Calculated properties

r²SCAN gives orthorhombic Rh₂Mo (space group Cmcm, orthorhombic) a lattice constant a of 2.742 Å, a lattice constant b of 14.21 Å, a lattice constant c of 4.364 Å, a density of 11.79 g/cm³ and a mean distance to the nearest neighbour of 2.692 Å. r2SCAN+D3(BJ)-ATM gives rhombohedral Ga₅N₃As₂ (space group R3m, rhombohedral) (+2% biaxial strain in the (10-10) plane) an energy relative to the unstrained cell of 8.729 meV/atom and a mean in-plane stress, positive in tension of 4.531 GPa. revTPSS predicts that tetragonal ruthenium diselenide (space group P4₂/mnm, tetragonal) has a density of states within about 0.2 eV of the Fermi level of 0.494 states/eV per atom. RPA@r2SCAN gives ZnHfN2 (space group R-3m) a formation energy of -0.96 eV per atom. GGA-PBEsol predicts that tetragonal AlNi₄CuP (space group P4/mmm, tetragonal) (on the lattice of PdNi4AlP) has a density of states within about 0.2 eV of the Fermi level of 0.449 states/eV per atom. SCAN gives cubic Sn₃LaP₄ (space group Pm3̄m, cubic) a formation energy of -0.30 eV per atom. BLYP predicts that orthorhombic AuYSrSTe₂ (space group Cmcm, orthorhombic) (on the lattice of SrLaAuSTe2) has a theoretical band gap of 0.86 eV. GGA-PBEsol gives tetragonal Al₂Pt₂La (space group I4/mmm, tetragonal) a resistivity times mean free path, ρλ (along c) of 17.96 10⁻¹⁶ Ω m², a Poisson's ratio (Hill average) of 0.411, a longitudinal speed of sound in a polycrystal of 3.969 km/s, a transverse speed of sound in a polycrystal of 1.539 km/s and an elastic Debye temperature of 193.7 K. PET-OMat-S (machine-learned potential) predicts that monoclinic Ta₃Ge₅As (space group C2, monoclinic) has a bulk modulus of 149 GPa. r²SCAN gives emplectite BiCuS₂ (-2.4% uniaxial strain along [001]) a lowest optical phonon at the zone centre (negative if imaginary) of 26.56 cm⁻¹, a mean lattice thermal conductivity at 300 K of 2.748 W/(m K) and a mean lattice thermal conductivity at 300 K with a single isotope of each element of 2.751 W/(m K). Experiment gives unstrained BiCuS2 (Pnma) a thermal conductivity of 0.5 W/(m K) (300 K). PET-OMat-S (machine-learned potential) predicts that cubic ordered PtAl₀.₇₅Ga₀.₂₅ (space group Im3̄m, cubic) has a shear modulus (Hill average) of 22.97 GPa, a Young's modulus (Hill average) of 66.06 GPa, a highest zone-centre vibration of the computed cell of 262.8 cm⁻¹ and a Poisson's ratio (Hill average) of 0.438. HSE gives cubic AlWTa₂ (space group Fm3̄m, cubic) a formation energy of -0.07 eV per atom. r²SCAN predicts that monoclinic AlCr₄ (space group C2/m, monoclinic) has a volume of 11.8 Å³ per atom. LAK gives tetragonal ordered RbNaSe₀.₅Te₀.₅ (space group P4mm, tetragonal) a mean electron effective mass of 0.26 electron masses. r²SCAN predicts that orthorhombic Ir₂Fe₃Cr₃N₂ (space group Fmmm, orthorhombic) (remark: doubtful: the run may have ended in a false, metastable or unconverged electronic or spin state) has a density of states within about 0.4 eV of the Fermi level of 0.819 states/eV per atom, a spin polarisation near the Fermi level of 8.92 %, a highest zone-centre vibration of the computed cell of 622.7 cm⁻¹ and a largest spin moment on one atom of 3.006 μB. SCAN predicts that tetragonal ordered In₀.₄Al₀.₆P (space group I4̄m2, tetragonal) (at 3 GPa) has a theoretical smallest direct gap of 1.676 eV. PBEsol+SOC predicts that trigonal ordered MnHgSe₀.₅Te₁.₅ (space group P3m1, trigonal) (remark: not the ground state) has a theoretical band gap of 0.00 eV. r²SCAN gives tetragonal Ga₂InP₃ (space group I4̄m2, tetragonal) (-1.5% biaxial strain in the (001) plane) a theoretical smallest direct gap of 1.688 eV. PET-OMAD-S (machine-learned potential) predicts that trigonal TiTa₂Si₂C₅ (space group P3m1, trigonal) (-4.5% biaxial strain in the (11-20) plane) has a lowest optical phonon at the zone centre (negative if imaginary) of 59.69 cm⁻¹. r2SCAN+rVV10 gives orthorhombic CSe (space group Pnma, orthorhombic) a volume of 26.7 Å³ per atom. r²SCAN predicts that tetragonal PdTaTiHf (space group P4mm, tetragonal) has a volume of 17.6 Å³ per atom. r²SCAN gives hexagonal Zn₂Sc (space group P6̄2m, hexagonal) a density of 5.729 g/cm³, a mean distance to the nearest neighbour of 2.653 Å, a lattice constant a of 7.034 Å, a lattice constant c of 3.566 Å and a shortest distance from Zn to another atom of 2.568 Å. CHGNet 0.3.0 (machine-learned potential) gives CaF2-type cobalt disilicide (-2% uniaxial strain along [111]) a volume of 12.8 Å³ per atom. In the lab, unstrained CoSi2 (Fm-3m) shows a volume of 12.87 Å³/atom (diffraction). r²SCAN gives tetragonal AlCu (space group P4₂/mmc, tetragonal) a volume of 13.2 Å³ per atom. Experimentally, AlCu (C2/m) has a volume of 14.03 Å³/atom (diffraction).